Simulation summary

Ag6TeO6 [R-3] by AM05 → computed band gap 0.2 eV
SrZn2P [I-4m2], in the SrAu2P lattice by DFT-HSE06 → computed band gap 0.0 eV
ZrMoSiGe [Pmm2], in the TiMoSiGe lattice by DFT-r2SCAN → computed band gap 0.0 eV
CsCuS [P63/mmc] by TASK → computed band gap 1.3 eV
MgY2Al [Immm] by HSEsol → computed band gap 0.0 eV
WMoRu5Rh [Amm2] by DFT-HSE06 → computed band gap 0.0 eV
ZrVAg [P4/nmm], P = 7.5 GPa by DFT-r2SCAN → computed band gap 0.0 eV
BaCaZnTe3 [Cmcm] by WC → computed band gap 1.3 eV
Al3P2As [Imm2], P = 1 GPa by DFT (LDA) → computed band gap 1.3 eV
Hf2Pt3 [I4/mmm] by DFT-r2SCAN → computed band gap 0.0 eV
MgGa2PbN4 [Pmm2], on the lattice of MgGa2SnN4 by DFT-PBEsol (remark: doubtful: the gap is so narrow that the bands may be crossed or inverted) → computed band gap 0.1 eV
Be3HgS4 [Cmmm] by DFT-HSE06 (remark: doubtful) → computed band gap 0.3 eV
rock-salt InAs [Fm-3m], -3% uniaxial strain along [110] by DFT-r2SCAN → computed band gap 0.0 eV; vs experiment: unstrained InAs (phase not stated): band gap = 0.36 eV (direct, approximate value)
O [Cmcm] by B1WC → computed band gap 2.4 eV
MgAg5 [P-62m] by DFT-HSE06 → computed band gap 0.0 eV
Bi3AsSe6 [R3m], +2% biaxial strain in (0001), no Poisson relaxation by HSE06+D3(BJ) → computed band gap 0.5 eV
BaSe3 [P-421m] by PBE0 → computed band gap 2.6 eV; vs experiment: band gap = 1.6 eV (powder, optical absorption edge)
Rh5Cu [P4/mmm] by DFT-PBEsol → computed band gap 0.0 eV
Mo4ZnSiC2 [P-6m2], on the lattice of Mo4ZnGaC2 by DFT-HSE06 → computed band gap 0.0 eV
CsAsO3 [Pmmn] by GW (G0W0@HSE06) → computed band gap 6.3 eV
LaZn4In [Cmmm] by DFT-HSE06 → computed band gap 0.0 eV
Ag2Al2Se3Te [C2] by DFT-HSE06 → computed band gap 2.2 eV
wurtzite InSb by DFT-r2SCAN (remark: doubtful: the gap is so narrow that the bands may be crossed or inverted) → computed band gap 0.1 eV; vs experiment: InSb (sphalerite, F-43m): band gap = 0.18 eV (at Γ)
CsLiSnF6 [P312] by DFT-HSE06 → computed band gap 7.8 eV